Calculated properties

## tetragonal TiAu2Cu in P4/mmm, (110) face, 4.2 Å film
PBEsol results
density of states within about 0.2 eV of the Fermi level: 0.770 states/eV per atom
spin polarisation near the Fermi level: 30.57 %

## orthorhombic V4NiPd2 in Cmmm
MACE-MPA-0 (machine-learned potential) results
energy of formation: -0.05 eV per atom

## Hf8Sn in I4/mmm, (100) surface, 4.7 Å film
vdW-DF-C09 results
work function: 3.08 eV

## Cd2HgO3 in R-3m, (10-10) surface, 4.9 Å film
PBEsol results
surface energy: 1.07 J/m²

## cubic Mg2Pt6B in Fm-3m
r2SCAN+SOC results
density of states within about 0.4 eV of the Fermi level: 0.466 states/eV per atom

## orthorhombic Zr2TiRh3 in Immm
PBEsol results
energy of formation: -0.81 eV per atom

## monoclinic ScInGaN3 in C2
r2SCAN results
lattice constant a: 5.466 Å
lattice constant b: 9.595 Å
lattice constant c: 5.413 Å

## SnGe7 in Imm2, neutral Sn vacancy, 32-atom cell, Ge-rich
r2SCAN results
defect formation energy: 2.78 eV

## trigonal Zr2Ti3NbN6 in P3m1, substitutional Hf on the Zr site (site 1 of 2), 1 in 8
HSE06 results
remark: doubtful: the cell isn't fully relaxed
density of states within about 0.4 eV of the Fermi level: 0.311 states/eV per atom

## trigonal RbGeSbBr6 in P312, (11-20) face, 10.8 Å film
r2SCAN results
electron affinity: 3.96 eV

## HfTi5N4O6 in Cm, S substituting for N (site 1 of 4), 1 in 12
WC results
remark: doubtful: it includes the strain energy of another functional's geometry
substitution energy: 1.40 eV

## D019 WIr3, substitutional Sn on the W site, 1 in 6
HSE06 results
density of states within about 0.4 eV of the Fermi level: 0.367 states/eV per atom

## tetragonal LaPd2Sb2 in P4/nmm
PBEsol results
computed band gap: 0.00 eV
experiment: band gap 0 eV (a metal, no gap)

## cubic Pu3Ga, (111) face, 5.1 Å film
PBEsol results
remark: not the ground state
net moment: 4.35 μB per atom

## TaS2, substitutional N on the S site in a sheet, 4.17% N
MS-B86bl results
work function: 5.12 eV

## K2NiF4-type Ca2SiO4, substitutional W on the Si site, 1 in 5
B1WC results
computed widest gap near the Fermi level: 2.872 eV
computed gap between filled and empty levels: 0.000 eV
net spin moment of the cell: 2 μB
largest spin moment on one atom: 1.401 μB